PBEsol+U+V (U and V by linear response) gives MnVO4 (#109) (element: V) a PBEsol+U+V band gap of 0.34 eV.
PBE gives TaPt (Pmma) a cell volume per atom of 16 Å^3/atom.
r2SCAN+U gives NbV3O8 (Cm) a cell volume per atom of 12 Å^3/atom.
r2SCAN+rVV10 gives KVMoF6 (#47) a net spin moment of 0.0 μ_B/atom.
DD-r2SCANH with spin-orbit coupling gives Na2CuP (#63) a DD-r²SCANH Eg(min. direct) − Eg(fundamental) of 0.19 eV.
r2SCAN predicts that YbMgGe (#189) has a volumetric mass density of 6.76 g/cm3, an energy relative to competing phases of -76 meV atom⁻¹, an atomisation energy per atom of 3.21 eV per atom and a Fermi-level density of states of 0.10 per eV per atom.
PBE predicts that ZrTiNi2Si2 (Pmn21) has a net spin moment of 0.0 μ_B/atom.
Experiment gives MoN (δ, hexagonal) a bulk modulus of 345 GPa. r2SCAN predicts that δ2-MoN has a B0 of 373 GPa.
r2SCAN+rVV10 gives Cs2GeS3 (#12) a volumetric mass density of 3.61 g/cm3, an energy relative to competing phases of -54 meV atom⁻¹ and an atomisation energy per atom of 3.64 eV per atom.
r2SCAN gives LaGdMgHfO6 (#4) a net spin moment of 0.0 μ_B/atom.
optB86b-vdW predicts that BaPb4Sb2Te3 (#166) has a net spin moment of 0.0 μ_B/atom.
r2SCAN predicts that Fr2PbF4 (#227) has a volumetric mass density of 6.02 g/cm3 and an energy relative to competing phases of 111 meV atom⁻¹.
r2SCAN gives Ca2Pd2Cd (#71) a volumetric mass density of 5.95 g/cm3, an energy relative to competing phases of -37 meV atom⁻¹, an atomisation energy per atom of 3.36 eV per atom and a Fermi-level density of states of 0.40 per eV per atom.
r2SCAN+U+rVV10 predicts that Ruddlesden-Popper Sr3Cr2O7 has a cell volume per atom of 12 Å^3/atom.
HSE06 predicts that BaGa2Se4 (#66) has a calculated Eg of 2.9 eV.
r2SCAN predicts that Mn4PN5 (C222) has a largest site-resolved magnetic moment of 3.53 μ_B, a μ0M of 0.00 T, a magnitude of the spin polarisation of the Fermi-level density of states of 0.0 % and an energy change from FM to the most stable non-FM ordering of -314 meV per magnetic atom.
PBE predicts that Ag2CuMnO4 (#12) has a net spin moment of 0.0 μ_B/atom.
r2SCAN+rVV10 gives Tl2HgSnTe4 (#121) a calculated Eg of 0.2 eV.
PBE gives Ce2Ir5B2 (#166) a calculated Eg of 0.0 eV.
PBE gives chalcopyrite MgSnP2 a cell volume per atom of 26 Å^3/atom.
r2SCAN+U gives NiVF8 (#13) a largest site-resolved magnetic moment of 0.95 μ_B, a μ0M of 0.00 T and an energy change from FM to the most stable non-FM ordering of -7 meV per magnetic atom.
r2SCAN predicts that YNiPt2 (#194) has a formation energy per atom of -0.8 eV per atom.
HSE06 predicts that LuMgO2F (#194) has a net spin moment of 0.0 μ_B/atom.
PBE predicts that Ge (Fmmm) has a net spin moment of 0.0 μ_B/atom.
r2SCAN gives Ruddlesden-Popper Sr3Fe2O6 (#139) a cell volume per atom of 14 Å^3/atom.
vdW-DF3-opt2 gives Rb3AuSn2O3 (#164) a cell volume per atom of 26 Å^3/atom.
r2SCAN gives Tl2CdSnS4 (#51) a first-step gravimetric O2 capacity of 12.5 %.
Measurements on Sr2CuF6 (Cmce) find a volume of 14.88 Å³/atom (diffraction). PBE gives Sr2CuF6 (#64) a cell volume per atom of 16 Å^3/atom.
HSE06+D3 gives Te6BrCl2 (#8) a formation energy per atom of -0.2 eV per atom.
Experimentally, LuCl3 (C2/m) has a formation enthalpy of -954 kJ/mol (298 K). r2SCAN+rVV10 gives LuCl3 (R-3c) a formation energy per atom of -2.6 eV per atom.
r2SCAN predicts that ordered FeSe1.5S0.5 (#4) has a net spin moment of 0.0 μ_B/atom.
r2SCAN+U gives TlTiF5 (I212121) a calculated Eg of 4.1 eV.